InAl3N4 (space group Cm) by r²SCAN -> ρ 4.501 g/cm3, avg. NN distance rNN 1.917 Å, cell length a 11.77 Å, cell parameter along the b axis 3.202 Å, c-axis lattice parameter 5.574 Å, interaxial angle β in the conventional cell 117.8 degrees
HfSnS2Se2, sheet, -1% uniaxial strain in its plane, at right angles to a shortest lattice vector by GGA-PBE (remark: doubtful) -> work function φ 6.16 eV
HfPtSi4 (space group Amm2), at 4 GPa by GGA-PBEsol -> density of states within about 0.2 eV of the Fermi energy 0.474 states/eV per atom
LiMg₂ (space group P6₃/mmc) by GGA-PBEsol -> ρ 1.439 g/cm3, avg. NN distance rNN 3.057 Å, cell length a 3.130 Å, c-axis lattice parameter 15.11 Å, shortest Mg nearest-neighbor distance 3.057 Å
Hf₃Bi₂S₃ (space group P6̄2m) by MACE-MPA-0 (machine-learned potential) -> single-crystal elastic constant C44 36.90 GPa, Voigt-Reuss-Hill Poisson ratio ν_VRH 0.301, aggregate compressional wave velocity VP 3.420 km s⁻¹, isotropic aggregate VS 1.825 km s⁻¹, Debye characteristic temperature from elastic data 211.0 K
Mn₃Ni₃Sn₂ (space group Amm2), (001)-plane biaxial strain: +2.4%, cell clamped out of plane by GGA-PBEsol -> density of states within about 0.2 eV of the Fermi energy 0.906 states/eV per atom, spin polarization near the Fermi level -16.10 %, maximum spin magnetic moment on a single atom 2.413 μB, E_strain 14.45 meV atom⁻¹, average in-plane normal stress (+ tensile, − compressive) 7.028 GPa
W₂MoS₆, atomically thin sheet by GLLB-SC -> electron effective mass 0.38 m_e
Sn₂HfGeSb₄ (space group Cm) by r²SCAN -> ΔHf 0.21 eV atom⁻¹
rock-salt ScN (space group Fm3̄m) by GGA-PBE -> density of states within about 0.2 eV of the Fermi energy 0.019 states/eV per atom
TaBGe2 (space group R3m), on the lattice of VBGe2 by LDA -> density of states within about 0.2 eV of the Fermi energy 0.486 states/eV per atom, average band velocity magnitude at EF 5.618 10⁵ m/s
Sc2TaNbO8 (space group C2) by GGA-PBEsol (remark: doubtful) -> hole eff. mass (directional harmonic avg.) 4.120 m_e
Hf₂ZrC₂N (space group P3m1) by SCAN -> theoretical energy band gap 0.00 eV
SnCO₄ (space group I4̄), +2.4% (001) biaxial strain by LDA -> theoretical energy band gap 2.42 eV
InAlO3 (space group R32), +1% biaxial strain in the (0001) plane, other dimensions held by GGA-PBE -> theoretical energy band gap 2.40 eV
westerveldite (FeAs) by GGA-PBEsol -> density of states within about 0.4 eV of the Fermi energy 0.620 states/eV per atom, maximum spin magnetic moment on a single atom 1.100 μB; vs expt.: ordered moment 0.5 μB (MnP type, for Fe, double-helical spin order)
rock-salt TiN, uniaxially strained by -0.5% along [110] by GFN1-xTB (tight binding) -> mean atomic volume 9.1 Å³/atom; vs expt.: unstrained TiN (Fm-3m): volume 9.49 Å³/atom (diffraction)